tetragonal Mg4NiRh(110) surface (space group P4/mmm) (8.8 Å slab) was studied in HSEsol (remark: doubtful), where its DOS within ~0.2 eV of E_F equals 0.322 states/eV per atom. Within DFT-r2SCAN, a substitutional P impurity at the S site (P(S)) (site 1 of 2) in monoclinic Ag2HgS3SeSn (space group Cm) (1-in-12 replacement) is found to have a substitution energy of 1.28 eV. Within DFT-HSE06, monoclinic CoScSi2Ti(010) surface (space group C2/m) (7.7 Å slab) is found to have a DOS within ~0.2 eV of E_F of 0.538 states/eV per atom. Within DFT-PBEsol, tetragonal CrHf2Rh (space group P4/mmm) is found to have a bulk modulus B of 172 GPa. Within HSEsol, a substitutional Br impurity at the O site (Br(O)) (next to 4 La) in pyrochlore La2O7Zr2 (1-in-28 replacement) is found to have a calculated widest gap in the density of states around E_F of 4.143 eV, a calculated E_LUMO − E_HOMO of 1.119 eV, a total magnetization of the cell of 1 μ_B and a largest local spin magnetic moment μ_spin of 0.078 μ_B. A substitutional Au impurity at the Pt site (Au(Pt)) in monoclinic B2Ca3PdPt6 (space group C2/m) (1-in-18 replacement) was studied in DFT-HSE06, where its DOS within ~0.4 eV of E_F equals 0.182 states/eV per atom. Within DFT-PBEsol, a substitutional Ru impurity at the vanadium site (Ru(V)) in A15 PdV3 (1-in-24 replacement) is found to have a substitution energy of -0.16 eV. Within SevenNet-l3i5 (machine-learned potential), monoclinic AgP3Si2 (space group Cm) is found to have a shear modulus (VRH average) of 25.67 GPa, a Young's modulus (Voigt–Reuss–Hill average) of 68.60 GPa, a Poisson's ratio (Hill) of 0.336, a polycrystalline longitudinal sound velocity of 5.319 km/s, an isotropic aggregate V_S of 2.643 km/s and a θ_D from elastic constants of 328.9 K. Within DFT-HSE06, a substitutional Re impurity at the Cu site (Re(Cu)) in monoclinic CuO3Si (space group P21/m) (1-in-6 replacement) (remark: not the ground state) is found to have a calculated widest gap in the density of states around E_F of 2.228 eV, a calculated E_LUMO − E_HOMO of 0.497 eV, a total magnetization of the cell of 8 μ_B and a largest local spin magnetic moment μ_spin of 3.481 μ_B. In the lab, undoped CuO3Si (dehydrated dioptase, R-3) shows a band gap of 3.52 eV (powder, 300 K, UV-VIS reflectance). A slab model of the (10-10) surface of As2Ba3BiNa3 (ca. 7 Å thick, in the ordered crystal's own setting) was studied in DFT-HSE06, where its E_vac − E_CBM equals 1.83 eV. monoclinic Ca4MgO6Sr (space group C2/m) was studied in SevenNet-l3i5+D3(BJ) (machine-learned potential), where its shear modulus (VRH average) equals 68.30 GPa, its Young's modulus (Voigt–Reuss–Hill average) equals 168.4 GPa, its maximum phonon frequency at Γ (simulation cell) equals 487.0 1/cm, its formation energy referenced to the C2/m phases of SrCa5O6 and SrMg5O6 equals 35.87 meV per atom, its Poisson's ratio (Hill) equals 0.233 and its polycrystalline longitudinal sound velocity equals 7.241 km/s. tetragonal Au4Ni(110) surface (space group I4/m) (8.9 Å slab) was studied in DFT-r2SCAN, where its E_surf equals 1.21 J/m². monoclinic Co3PtSi8Ti2W2 (space group C2/m) was studied in DFT-PBEsol, where its DOS within ~0.4 eV of E_F equals 0.576 states/eV per atom. monoclinic AmI2(001) surface (space group P21/c) (15.2 Å slab) was studied in DFT-HSE06, where its calculated energy gap equals 2.28 eV. Within DFT-PBEsol, monoclinic Ge4Sn (space group C2/m) is found to have an E_form of 0.03 eV atom⁻¹. Within DFT-PBEsol, cubic CoPtZn2(110) surface (space group Fm-3m) (4.2 Å slab) is found to have a magnetization M of 0.30 μ_B/atom. The (100) surface of CaGa2Al2 (space group P4/nmm) (8.6 Å film) was studied in DFT-r2SCAN, where its DOS within ~0.2 eV of E_F equals 0.375 states/eV per atom. Gd substituting for Cd in Cu2CdSiS4 (space group Pmn21) (1 in 4) was studied in DFT-HSE06, where its calculated widest gap in the density of states around E_F equals 2.219 eV and its calculated E_LUMO − E_HOMO equals 0.000 eV. Measurements on undoped Cu2CdSiS4 (orthorhombic, Pmn21) find a band gap of 2.45 eV. A neutral S-on-Hg antisite in HgIn2S4 (space group Fd-3m) (28-atom cell, from the pure elements) was studied in DFT-r2SCAN, where its formation enthalpy equals 2.00 eV. Within DFT-r2SCAN, monoclinic HgSe2Tl2 (space group P21/c) is found to have a calculated widest gap in the density of states around E_F of 0.898 eV and a calculated E_LUMO − E_HOMO of 0.898 eV. tetragonal Al2Au2Sr(100) surface (space group I4/mmm) (8.6 Å slab) was studied in MACE-MPA-0 (machine-learned potential), where its E_surf equals 0.87 J/m². Bi substituting for Te (site 2 of 4) in BaCu6SeTe6 (space group P2) (8.33% Bi) was studied in DFT-r2SCAN, where its calculated E_LUMO − E_HOMO equals 0.000 eV. Within vdW-DF2, the (010) surface of Mg2Cd3STe4 (space group Cm) (9.0 Å film) is found to have an E_vac − E_CBM of 4.19 eV. hexagonal CoInSc3(10-10) surface (space group P63/mmc) (5.9 Å slab) was studied in DFT-HSE06, where its DOS within ~0.2 eV of E_F equals 0.992 states/eV per atom.